* ZnMg2O3 (No. 156), P3m1 order with 17% unlike pairs: rigid-ion Morse (force field) total energy with respect to the P3m1 configuration with 33% unlike-atom pairs 0.165 meV atom⁻¹
* PtNi (P4/nmm), on the lattice of RuNi: DFT (PBE) density of states within about 0.2 eV of the Fermi energy 1.409 states/eV per atom, average Fermi velocity 2.923 10⁵ m/s, spin polarization near the Fermi level -41.71 %, maximum site-projected spin moment 0.665 Bohr magnetons, ħω_p (directional average) 6.683 eV, free-carrier plasma energy in the ab plane 7.059 eV [experimental value: unstrained Ni0.5Pt0.5 (alloy, Fm-3m): ordered moment 0.28 μB (for Ni, magnetic diffuse neutron scattering)]
* WMoS4 (P-6m2), +1.5% biaxial strain in the (0001) plane: PET-OMat-S+D3(BJ) (machine-learned potential) energy difference ΔE with respect to the unstrained lattice 6.474 meV atom⁻¹, mean in-plane normal stress in the tension-positive convention 3.858 GPa
* antifluorite Rb2Se: r2SCAN+D4 calculated band-gap energy 2.22 eV
* ScSbSTe2, 2D form: DFT (PBEsol) (remark: doubtful) ionization potential 4.37 eV
* W3HfN4 (No. 65): DFT-LDA density of states within about 0.2 eV of the Fermi energy 0.479 states/eV per atom
* La2YAl3O9 (Cmmm): DFT (PBEsol) unit cell dimension a 5.293 Å, unit-cell edge length b 15.86 Å, c lattice constant 3.739 Å, crystal density 6.259 g/cm³, mean distance to the closest neighbouring atom 2.016 Å, smallest first-neighbour distance of aluminum 1.863 Å
* rhombohedral GeSe (No. 160): GW (G0W0@PBE) calculated min. direct gap 0.592 eV [experimental value: GeSe (orthorhombic layered, Pnma): smallest direct gap 1.21 eV (300 K, photoreflectance)]
* wurtzite GaSb (No. 186): AM05 (remark: doubtful) c44 23.20 GPa, ν_H 0.239, calculated Vickers hardness (empirical relation) 4.401 GPa, longitudinal acoustic velocity (polycrystalline average) 3.918 km/s, polycrystalline shear wave velocity 2.294 km/s, Θ_D (elastic) 247.3 K [experimental value: GaSb (F-43m): longitudinal speed of sound 4.3 km/s, transverse speed of sound 2.52 km/s; GaSb (sphalerite, F-43m): Knoop hardness 4.48 GPa (varies by 0.27 GPa with indenter orientation); GaSb (zincblende, F-43m): Poisson's ratio 0.31, Debye temperature 266 K (300 K)]
* SnCs2Br3I3 (No. 42), +2.25% biaxial strain in the (001) plane: DFT (PBE) volume 45.4 Å3/atom
* HfWC2 (R-3m), +1% uniaxial strain along [1-100]: MACE-MPA-0 (machine-learned potential) energy difference ΔE with respect to the unstrained lattice 1.449 meV atom⁻¹, uniaxial tensile stress (negative in compression) 4.136 GPa
* NiHfGeSi (No. 6), on the lattice of TiNiGeSi: rSCAN calculated band-gap energy 0.00 eV